trigonal Li2ThN2 (lithium thorium nitride) [P-3m1, no. 164] by r2SCAN+rVV10 → volume 12.9 Å³ per atom; vs experiment: Li2ThN2 (P-3): volume 13.11 Å³/atom (diffraction)